We ran HSE06 on a 2D slab of MnSn₂O₂Cl₂ and found that its EA is 3.1 eV.
When a (010)-oriented SrAu₂SiSe₄ surface (I222, no. 23) (film thickness 11.6 Å) is calculated with HSE06, the EA is 3.6 eV.
We ran PET-OMat-S (machine-learned potential) on a (100)-oriented intermetallic Ni₄Cu₃Zn surface (I4/mmm, no. 139) (film thickness 4.0 Å) and found that its surface formation energy is 1.7 J m⁻².
We ran PBEsol on Hg₃Zn₃Se₂Te₄ (Pmm2, no. 25) and found that its atomic volume is 29 Å³ per atom.
When a Ta dopant on an Y site (next to 2 Cu, 3 S and 1 Se) in Y₄CuSeS₂ (P2/m, no. 10) (site fraction 1/16) is calculated with r²SCAN+SOC (remark: doubtful: it includes the strain energy of another functional's geometry), the ΔE_sub is 3.1 eV.
When a Fe dopant on a Cu site in intermetallic SrCu₄Sn (F4̄3m, no. 216) (site fraction 1/16) is calculated with PBEsol (remark: doubtful: the moment doesn't fit the electron count, so bands are partly filled on this k-mesh), the total spin magnetic moment of the cell is 3.126 μ_B and the maximum site-projected spin moment is 2.627 μ_B.
When a (100)-oriented CrB-type NbB surface (film thickness 6.6 Å) is calculated with optB88-vdW (remark: doubtful: it includes the strain energy of another functional's geometry), the surface formation energy is 3.9 J m⁻².
We ran r2SCAN on S substituting for Sb (site 2 of 2) in Ga2PSb (P3m1) (1 in 8) and found that its lattice constant a is 4.072 Å, its lattice parameter c is 13.40 Å, its average nearest-neighbor distance at the 4-coordinate dopant site is 2.505 Å and its lattice volume change on a per-atom basis is -1.464 %.
When zirconium niobium telluride (Zr₂NbTe₆) (C2/m, no. 12) is calculated with LDA (remark: doubtful: it includes the strain energy of another functional's geometry), the heat of formation is -0.7 eV/atom.
When Hg3In2GaTe3I3 (P31m) is calculated with rVV10, the B_0 is 23 GPa.
When a neutral N interstitial in Ga7N2P3As2 (P1) (28-atom cell, from the pure elements) is calculated with r2SCAN, the energy of formation is 1.9 eV.
When Sr2CaYMg8Pt4 (Cm) is calculated with LDA (VWN), the mean density of states in a window of roughly ±0.4 eV centred on E_F is 0.544 states/eV per atom.
We ran PBEsol on As substituting for O (next to 1 Ti and 2 V) in TiVO4 (I41md) (1 in 24) (remark: doubtful: the cell isn't fully relaxed) and found that its mean density of states in a window of roughly ±0.4 eV centred on E_F is 0.375 states/eV per atom, its DOS spin polarization near E_F is 73.33 %, its total spin magnetic moment of the cell is 9 μ_B and its maximum site-projected spin moment is 1.243 μ_B.
We ran r2SCAN on a neutral Ca antisite on the Rh site in intermetallic Ca₂RhPdSn₄ (Amm2, no. 38) (32-atom supercell, referenced to the pure elements) and found that its energy of formation is 2.2 eV.
As measured, In0.2Al0.8N (alloy, P63mc) has a band gap of 4.44 eV (film, in the basal plane, 300 K, spectroscopic ellipsometry). When a C dopant on a N site (next to 3 Al and 1 In) in ordered In₀.₂Al₀.₈N (I4̄, no. 82) (site fraction 1/20) is calculated with HSE06 (remark: doubtful: the cell isn't fully relaxed), the calculated widest DOS gap near the Fermi level E_F is 2.019 eV, the calculated gap between the highest occupied and lowest unoccupied levels is 1.431 eV, the total spin magnetic moment of the cell is 1 μ_B and the maximum site-projected spin moment is 0.420 μ_B.
When the (110) surface plane of zirconium ruthenium antimonide (ZrRuSb) (F4̄3m, no. 216) (film thickness 6.6 Å) is calculated with PET-OMat-S (machine-learned potential), the surface formation energy is 1.3 J m⁻².